We ran HSE06 on the (11-20) surface of RbKCd2As2 (space group P-3m1) (6.8 Å film) and found that its calculated E_gap is 0.98 eV.

We ran GAM on a film with its surfaces parallel to the (001) planes of AlAgZr (thickness ≈ 11 Å, indices referred to the ordered cell, Cu substituted for the outermost Ag) and found that its calculated E_gap is 0.00 eV.

We ran HISS on a film with its surfaces parallel to the (101̄0) planes of VMoC₂ (thickness t ≈ 10 Å) and found that its calculated E_gap is 0.00 eV.

We ran HSE06 on the (010) surface of Mo₂W₄C₃ (space group Cm) (18.0 Å thick film) and found that its calculated E_gap is 0.00 eV.

We ran r²SCAN on a free-standing 2D crystal of MoTi₂S₆ and found that its calculated E_gap is 0.00 eV.

When the (112̄0) surface of AlZnSrBa (space group R3m) (8.9 Å thick film) is calculated with vdW-DF3-opt2, the calculated E_gap is 0.00 eV.

When a (100) film of HfZrSn2S8 (about 12 Å thick, with Se for the outermost S) is calculated with HISS, the calculated E_gap is 1.45 eV.

When Mg₂RbCsP₂ (space group P4mm) is calculated with HSE12, the calculated E_gap is 2.45 eV.

When the (010) surface of Rh3Co7 (space group Amm2) (12.8 Å film) is calculated with PBEsol, the calculated E_gap is 0.00 eV.

We ran GW (G₀W₀@HSE06) on Pb2GeBr6 (space group P-31m) and found that its calculated E_gap is 3.54 eV.

When a free-standing 2D crystal of PtSn₃S₈ (space group P2/m) (1L nanosheet) is calculated with HSE06+D3, the calculated E_gap is 2.59 eV.

We ran LAK on Cu2ScAlSe4 (space group Fmm2) and found that its calculated E_gap is 1.42 eV.

We ran HSE06 on the (110) surface of NiCoFe₃Mn (space group P4mm) (5.2 Å thick film) and found that its calculated E_gap is 0.00 eV.

We ran optB86b-vdW on a film with its surfaces parallel to the (001) planes of NbTaSc₂Ge₂ (approx. thickness 15 Å, Ti instead of the outermost Sc) and found that its calculated E_gap is 0.00 eV.

When the (112̄0) surface of Zn₂Be₂MgS₅ (space group R3m) (7.3 Å thick film) is calculated with HSE06, the calculated E_gap is 4.16 eV.

We ran r²SCAN on the (110) surface of Y₃Mg₂Ca (space group P4/mmm) (7.9 Å thick film) and found that its calculated E_gap is 0.00 eV.

When the (001) surface of PtTa (space group Pmma) (10.0 Å thick film) is calculated with HSE06, the calculated E_gap is 0.00 eV. In the lab, bulk PtTa (phase not stated) shows a band gap of 0 eV (a metal, no gap).

We ran AM05 on the (110) surface of CoRhMnTi (space group F4̄3m) (6.3 Å thick film) and found that its calculated E_gap is 0.00 eV.

When a free-standing 2D crystal of CuClI (space group C2/m) (N = 2 layers) is calculated with LDA, the calculated E_gap is 0.00 eV.

When the (100) surface of In3GaP4 (space group I-42m) (11.5 Å film) is calculated with HSE06, the calculated E_gap is 1.89 eV. In the lab, In0.75Ga0.25P (P63mc) shows a band gap of 1.6 eV (nanostructure, 10 K, photoluminescence assigned to band-to-band emission).

When the (110) surface of BiNiIn (space group F4̄3m) (6.7 Å thick film) is calculated with PBEsol, the calculated E_gap is 0.00 eV.

When the (100) surface of Al₅Ni₄Ru (space group C2/m) (11.8 Å thick film) is calculated with TM, the calculated E_gap is 0.00 eV.

We ran HSE06 on ZnAg₂SiS₄ (space group Pmn2₁) and found that its calculated E_gap is 2.56 eV. When ZnAg2SiS4 (Pc) is measured, the optical gap is 3.28 eV (at an unstated temperature, by diffuse reflectance spectroscopy).

When a film with its surfaces parallel to the (101̄0) planes of EuMg₂ (thickness t ≈ 11 Å) is calculated with HSE06, the calculated E_gap is 0.00 eV.